First-principles data

GaLiSi in P63mc / HSE / computed VBM–CBM gap: 0.0 eV
CrMnO4 in P2/c / r2SCAN+U / volume: 10 Å³ per atom; vs experimental value: CrMnO4 (Cmcm): volume = 12.84 Å³/atom (298 K, diffraction)
BaCsO6UZr in P-421m / HSE / computed direct band gap: 3.76 eV
Ca3NiCrO6 in R-3c / r²SCAN / volume: 11 Å³ per atom
Cl6CrNaNi in P-31c / GGA-PBE / volume: 21 Å³ per atom
EuO5SiZr in C2/c / HSE / computed VBM–CBM gap: 2.2 eV
Br3Mo in Pmmn / r2SCAN+rVV10 / volume: 28 Å³ per atom; vs experimental value: volume = 28.53 Å³/atom (diffraction)
Cs2CuSbCl6 in Fm-3m / HSE / computed direct band gap: 2.98 eV / density ρ: 3.82 g cm⁻³ / energy relative to the most stable decomposition products: 43 meV atom⁻¹
CsInSn2Te6 in P1 / HSEsol / computed VBM–CBM gap: 1.7 eV
LuMgPtTl in F-43m / r2SCAN+rVV10 / ΔHf: -0.5 eV atom⁻¹
Cl2IN3Sr6 in P-3m1 / r²SCAN / r2SCAN high-frequency relative permittivity: 4.54
AlCsO2 in Fd-3m / r²SCAN / density ρ: 4.75 g cm⁻³ / energy relative to the most stable decomposition products: -175 meV atom⁻¹ / cohesion energy: 5.26 eV atom⁻¹